{"formula": "ZnBiS2Cl", "sg": "C2/m", "xc": "PBEsol", "compression modulus [GPa]": 55}
{"formula": "CsMg4PAs2", "sg": "P4/mmm", "case": "under biaxial strain of +2% in the (100) plane", "xc": "r2SCAN+SOC", "E_strained − E_unstrained [meV per atom]": 4.620, "half-trace of the in-plane stress tensor (compression negative) [GPa]": 1.353}
{"formula": "Cu5In", "sg": "P2/m", "xc": "r²SCAN", "electronic density of states near the Fermi level (within about 0.4 eV) [states/eV per atom]": 0.308, "highest phonon frequency at q = 0 for the cell used in the calculation [1/cm]": 236.2}
{"formula": "Ti4N5", "sg": "I4/m", "xc": "TM", "electronic density of states near the Fermi level (within about 0.2 eV) [states/eV per atom]": 0.221}
{"formula": "HfNb2RuN4", "sg": "P3m1", "xc": "HSE12+SOC", "electronic density of states near the Fermi level (within about 0.2 eV) [states/eV per atom]": 0.094}
{"formula": "La2AgGa3", "sg": "Cm", "xc": "SevenNet-l3i5 (machine-learned potential)", "remark": "without LO-TO splitting", "ω_max(Γ) [1/cm]": 178}
{"formula": "NiAl7", "sg": "Fm-3m", "case": "on the lattice of TiAl7", "xc": "vdW-DF-C09", "magnetic moment [μB per atom]": 0.0}
{"formula": "TiCoGe", "sg": "P-62m", "case": "under biaxial strain of +1.2% in the (0001) plane", "xc": "r²SCAN", "remark": "doubtful: the result may have an error that comes from the set-up or the analysis", "frequency of the lowest Γ-point optical mode (negative values denote imaginary frequencies) [1/cm]": -203.0}
{"formula": "ordered Cs1.5Rb0.5AgP", "sg": "Pm", "xc": "PBEsol", "remark": "doubtful", "me* [m₀]": 0.42}
{"formula": "RuCoAl", "sg": "Cmcm", "case": "under biaxial strain of -0.8% in the (001) plane", "xc": "r²SCAN", "atomic volume [A^3/atom]": 13}
{"formula": "kesterite BeCu2SnSe4", "xc": "PBEsol", "elastic constant C44 [GPa]": 40.32, "Voigt-Reuss-Hill Poisson ratio ν_VRH": 0.312, "longitudinal wave velocity of the polycrystalline aggregate [km s⁻¹]": 4.423, "polycrystalline shear wave velocity [km s⁻¹]": 2.310, "elastic-constant Debye temperature TD [K]": 278.5}
{"formula": "In4NAs3", "sg": "Amm2", "xc": "PBEsol", "atomic volume [A^3/atom]": 25}
{"formula": "NaH2N", "sg": "P-421m", "case": "-0.5% biaxial strain in the (001) plane", "experiment": "unstrained NaH2N (Fddd): highest zone-centre phonon = 3261 cm⁻¹ (powder, 295 K, Raman spectroscopy)", "xc": "rVV10", "remark": "without LO-TO splitting", "ω_max(Γ) [1/cm]": 3267}
{"formula": "Ca2TaNO3", "sg": "Cmcm", "xc": "HSE06", "remark": "without LO-TO splitting", "ω_max(Γ) [1/cm]": 1039}
{"formula": "Ru5Ge", "sg": "P2/m", "case": "+2% [010] uniaxial strain, lateral dimensions fixed", "xc": "PBEsol+DMFT", "max. long-lived d moment (PM state) [Bohr magnetons]": 0.242, "maximum equal-time d-shell moment [Bohr magnetons]": 1.591, "mass enhancement factor": 1.242}
{"formula": "Mo3Cu", "sg": "Pm-3n", "xc": "HSE06", "electronic density of states near the Fermi level (within about 0.2 eV) [states/eV per atom]": 0.693, "G_VRH [GPa]": 49.59, "E_VRH [GPa]": 139.7, "elastic constant C11 [GPa]": 468.9, "elastic constant C12 [GPa]": 145.3, "elastic constant C44 [GPa]": 15.93}